tetragonal AuAgMg2 (P4/mmm, no. 123)
functional: PBEsol
ρ_calc: 8.430 g/cm3
average nearest-neighbor distance ⟨dNN⟩: 2.828 Å
mean bond length at the Ag site for 8-fold coordination: 2.828 Å
mean bond length at the Au site for 8-fold coordination: 2.828 Å

pyrite-type ruthenium disulfide (Pa-3, no. 205)
functional: PBEsol
ρ_calc: 6.310 g/cm3
average nearest-neighbor distance ⟨dNN⟩: 2.244 Å
lattice parameter a: 5.581 Å
⟨d⟩ from the Ru site to its 6 NNs: 2.335 Å
experiment: density = 6.248 g/cm³ (laurite, X-ray density), a = 5.58 Å (pyrite)

tetragonal Hf2CN (P4/mmm, no. 123)
functional: PBEsol
ρ_calc: 13.46 g/cm3
average nearest-neighbor distance ⟨dNN⟩: 2.277 Å
lattice parameter a: 3.221 Å
unit cell dimension c: 4.557 Å
⟨d⟩ from the Hf site to its 6 NNs: 2.278 Å

AlScIn2N4 (R-3m)
functional: PBEsol
ρ_calc: 6.637 g/cm3
average nearest-neighbor distance ⟨dNN⟩: 2.203 Å
lattice parameter a: 3.167 Å
unit cell dimension c: 30.91 Å
⟨d⟩ from the Al site to its 6 NNs: 2.132 Å

Cr3Si-type Nb3Si
functional: PBEsol
ρ_calc: 7.869 g/cm3
average nearest-neighbor distance ⟨dNN⟩: 2.604 Å
lattice parameter a: 5.059 Å
⟨d⟩ from the Nb site to its 14 NNs: 2.940 Å
experiment: a = 5.091 Å (X-ray diffraction); Nb3Si (hexagonal): density = 7.8 g/cm³

NiAs-type CuSn
functional: PBEsol
ρ_calc: 8.162 g/cm3
average nearest-neighbor distance ⟨dNN⟩: 2.743 Å
lattice parameter a: 3.289 Å
unit cell dimension c: 7.918 Å
⟨d⟩ from the Sn site to its 12 NNs: 3.016 Å
experiment: a = 4.198, c = 5.096 Å (NiAs type, 298 K)

cubic GaPd2Sc (Fm-3m, no. 225)
functional: PBEsol
ρ_calc: 8.709 g/cm3
average nearest-neighbor distance ⟨dNN⟩: 2.727 Å
lattice parameter a: 6.298 Å
⟨d⟩ from the Ga site to its 8 NNs: 2.727 Å
experiment: a = 6.346 Å (quoted from Dwight and Kimball)

cubic KCs3Br4 (Pm-3m, no. 221)
functional: PBEsol
ρ_calc: 3.537 g/cm3
average nearest-neighbor distance ⟨dNN⟩: 3.542 Å
lattice parameter a: 7.085 Å
mean bond length at the K site for 6-fold coordination: 3.542 Å
mean bond length at the Cs site for 6-fold coordination: 3.542 Å

cubic BiK2Cs (Fm-3m, no. 225)
functional: r2SCAN
ρ_calc: 4.106 g/cm3
average nearest-neighbor distance ⟨dNN⟩: 3.807 Å
lattice parameter a: 8.792 Å
⟨d⟩ from the Bi site to its 8 NNs: 3.807 Å

tetragonal ZnAgPS4 (I-4, no. 82)
functional: PBEsol
ρ_calc: 3.691 g/cm3
average nearest-neighbor distance ⟨dNN⟩: 2.158 Å
lattice parameter a: 5.672 Å
unit cell dimension c: 9.298 Å
⟨d⟩ from the Ag site to its 4 NNs: 2.481 Å
experiment: ZnAgPS4 (orthorhombic, Pna21): density = 3.829 g/cm³ (calculated from X-ray cell)

tetragonal NbTa2TiGe4 (I-4m2, no. 119)
functional: r2SCAN
ρ_calc: 9.268 g/cm3
average nearest-neighbor distance ⟨dNN⟩: 2.597 Å
lattice parameter a: 5.218 Å
unit cell dimension c: 10.44 Å
⟨d⟩ from the Ge site to its 6 NNs: 2.609 Å

tetragonal La2PSe (P4/mmm, no. 123)
functional: PBEsol
ρ_calc: 5.981 g/cm3
average nearest-neighbor distance ⟨dNN⟩: 2.993 Å
mean bond length at the Se site for 6-fold coordination: 2.997 Å
mean bond length at the P site for 6-fold coordination: 2.997 Å

Ti3W3Al2 (R32)
functional: PBEsol
ρ_calc: 10.05 g/cm3
average nearest-neighbor distance ⟨dNN⟩: 2.553 Å
lattice parameter a: 7.086 Å
unit cell dimension c: 8.536 Å
⟨d⟩ from the Ti site to its 14 NNs: 2.906 Å

chalcopyrite silver gallium telluride
functional: PBEsol
ρ_calc: 6.022 g/cm3
average nearest-neighbor distance ⟨dNN⟩: 2.663 Å
lattice parameter a: 6.271 Å
unit cell dimension c: 12.14 Å
experiment: density = 6.05 g/cm³ (chalcopyrite, X-ray), a = 6.301, c = 11.96 Å (chalcopyrite, 298 K)

rhombohedral ZnCuSTe (R3m, no. 160)
functional: r2SCAN
ρ_calc: 5.411 g/cm3
average nearest-neighbor distance ⟨dNN⟩: 2.353 Å
lattice parameter a: 3.878 Å
⟨d⟩ from the Cu site to its 4 NNs: 2.395 Å

zinc blende aluminum arsenide, under biaxial strain of -0.75% in the (001) plane
functional: PBEsol
ρ_calc: 3.734 g/cm3
average nearest-neighbor distance ⟨dNN⟩: 2.451 Å
shortest Al–X distance (X in the first shell): 2.451 Å
first-shell Al bond distance (max.): 2.451 Å
ε⊥ (normal to the (001) plane): 0.746 %
experiment: unstrained AlAs (sphalerite, F-43m): density = 3.732 g/cm³ (293 K, X-ray density)

hexagonal Ga2Ca (P63/mmc, no. 194)
functional: PBEsol
ρ_calc: 4.810 g/cm3
average nearest-neighbor distance ⟨dNN⟩: 2.755 Å
lattice parameter a: 4.452 Å
unit cell dimension c: 7.220 Å
⟨d⟩ from the Ga site to its 10 NNs: 2.983 Å
experiment: a = 4.471, c = 7.392 Å (Guinier powder XRD)

tetragonal CoNiSi2 (P4/mmm, no. 123)
functional: PBEsol
ρ_calc: 6.775 g/cm3
average nearest-neighbor distance ⟨dNN⟩: 2.393 Å
lattice parameter a: 2.772 Å
unit cell dimension c: 5.543 Å
⟨d⟩ from the Ni site to its 14 NNs: 2.569 Å

Ta7W (Im-3m)
functional: PBEsol
ρ_calc: 17.38 g/cm3
average nearest-neighbor distance ⟨dNN⟩: 2.823 Å
lattice parameter a: 6.520 Å
mean bond length at the W site for 8-fold coordination: 2.823 Å
mean bond length at the Ta site for 8-fold coordination: 2.823 Å

tetragonal PbCaS2 (P4/mmm, no. 123)
functional: PBEsol
ρ_calc: 5.338 g/cm3
average nearest-neighbor distance ⟨dNN⟩: 2.891 Å
mean bond length at the Ca site for 6-fold coordination: 2.893 Å
mean bond length at the Pb site for 6-fold coordination: 2.893 Å

rhombohedral Ba2NCl (R-3m, no. 166)
functional: PBEsol
ρ_calc: 4.991 g/cm3
average nearest-neighbor distance ⟨dNN⟩: 2.897 Å
lattice parameter a: 4.060 Å
unit cell dimension c: 22.66 Å
⟨d⟩ from the Ba site to its 3 NNs: 2.767 Å

B3 zinc oxide, [110] axis strained uniaxially by -1.2%
functional: PBEsol
ρ_calc: 5.754 g/cm3
average nearest-neighbor distance ⟨dNN⟩: 1.968 Å
shortest Zn–X distance (X in the first shell): 1.968 Å
first-shell Zn bond distance (max.): 1.969 Å
average Poisson strain: 0.448 %
experiment: unstrained ZnO (P63mc): density = 5.6 g/cm³ (pigment)

SiTaC2 (R-3m)
functional: PBEsol
ρ_calc: 9.993 g/cm3
average nearest-neighbor distance ⟨dNN⟩: 2.092 Å
lattice parameter a: 2.974 Å
unit cell dimension c: 15.17 Å
⟨d⟩ from the Si site to its 6 NNs: 2.048 Å

tetragonal Cs2ICl (P4/mmm, no. 123)
functional: PBEsol
ρ_calc: 4.390 g/cm3
average nearest-neighbor distance ⟨dNN⟩: 3.747 Å
mean bond length at the Cl site for 8-fold coordination: 3.747 Å
mean bond length at the I site for 8-fold coordination: 3.747 Å